Simulation summary

Si₅C(112̄0) surface (P3m1, trigonal), 5.4 Å thick film; PW91; work function φ: 4.93 eV
CuCoSi₂, (010) thin film, ca. 11 Å thick, in the ordered crystal's own setting; DFT-PBE; work function φ: 4.12 eV
palladium diselenide(010) surface (Pa3̄, cubic), 6.3 Å thick film; revPBE; work function φ: 4.77 eV [measured: PdSe2 (puckered pentagonal layered, Pbca): work function = 4.88 eV (film, 20 layers, Kelvin probe force microscopy)]
PtCo, (001) thin film, thickness ≈ 9 Å, indexed as {10-10} in the underlying hexagonal cell; DFT-PBE; work function φ: 5.27 eV
1T-TaS2 (P-3m1), sheet, 3 layers; PBE+D3(BJ); work function φ: 5.08 eV [measured: TaS2 (P-3m1): work function = 5.2 eV]
PdAgLi₂(110) surface (Fm3̄m, cubic), 6.3 Å thick film; DFT-PBE; work function φ: 3.55 eV
Cd (I4/mmm), (001) surface, 4.3 Å film; DFT-PBEsol; work function φ: 3.91 eV [measured: Cd (P63/mmc): work function = 4.1 eV (average value)]
AgCu2Sn, (100) film, about 9 Å thick (on the ordered crystal's own axes); DFT-PBEsol; work function φ: 4.59 eV